Simulation summary

C11b Cr2Al in I4/mmm, No. 139, W(Cr) defect, 1 of 18 replaced
functional: r²SCAN
substitutional energy: 0.28 eV

monoclinic Sc2InHf2N5 in C2/m, No. 12, V(N)⁰ defect (next to 3 Hf and 3 Sc), 30-atom simulation cell, with respect to the elemental phases
functional: HSE
remark: doubtful: it includes the strain energy of another functional's geometry
defect formation energy: 4.36 eV

rhombohedral Ti5W3C4 in R3m, No. 160, vanadium dopant on a W site (site 3 of 3), 1 of 12 replaced
functional: r²SCAN
substitutional energy: -0.54 eV

L12 TaRh3 in Pm-3m, No. 221
functional: PET-OMat-S (machine-learned potential)
mean atomic volume: 14.7 Å3/atom
measured: volume = 14.38 Å³/atom (diffraction)

trigonal Co3Pd2 in P3m1, No. 156
functional: TM
electronic DOS in a window of about ±0.4 eV centered on the Fermi energy: 0.902 states/eV per atom
spin polarization around the Fermi energy: -62.21 %
maximum spin magnetic moment on a single atom: 1.971 μB

cubic Mg2Sc6N (111) in Fm-3m, No. 225, film thickness 10.4 Å
functional: HSE
work function φ: 4.09 eV

In5GaTeSe5 in Cm
functional: PET-MAD-S 1.6+D3(BJ) (machine-learned potential)
incompressibility: 27 GPa

hexagonal CoPdNi2 in P-6m2, No. 187, Fe(Pd) defect, 1 of 9 replaced
functional: r²SCAN
substitutional energy: -0.63 eV

La2Zr2O7 in Fd-3m, Si substituting for O (next to 4 La), 1 in 28
functional: AM05
computed max. energy gap near EF: 2.218 eV
computed E_LUMO − E_HOMO: 1.389 eV

CdTe in Pbca, (100) surface, 7.8 Å film
functional: HSE
ionization potential: 5.90 eV
measured: CdTe (F-43m): ionisation energy = 5.7 eV

tetragonal IrCuO4 (110) in I4_1md, No. 109, film thickness 8.8 Å
functional: GGA-PBEsol
specific surface energy: 1.43 J/m^2

La2Sc2Ge2N in I4/mmm, (100) surface, 10.9 Å film
functional: r2SCAN+SOC
electronic DOS in a window of about ±0.2 eV centered on the Fermi energy: 0.555 states/eV per atom

tetragonal ZrTi2V2N5 (110) in I4/mmm, No. 139, film thickness 4.2 Å
functional: r²SCAN
work function φ: 2.52 eV

tetragonal Zr2Ge (100) in I4/mmm, No. 139, film thickness 5.8 Å
functional: HSE
work function φ: 3.42 eV

C40 tantalum disilicide, Re(Ta) defect, 1 of 18 replaced
functional: PET-OMat-S (machine-learned potential)
substitutional energy: 0.66 eV

trigonal Pt9Li2Ag in P-3m1, No. 164
functional: MACE-MPA-0 (machine-learned potential)
isotropic shear modulus μ (Hill approximation): 68.82 GPa
E_VRH: 182.9 GPa
highest zone-center phonon frequency of the computed cell: 336.0 1/cm
ΔH_mix relative to Pt3Ag (Pm-3m) and Pt3Li (Pm-3m): 14.93 meV atom⁻¹
ν (Hill average): 0.329
polycrystalline P-wave velocity: 3.941 km/s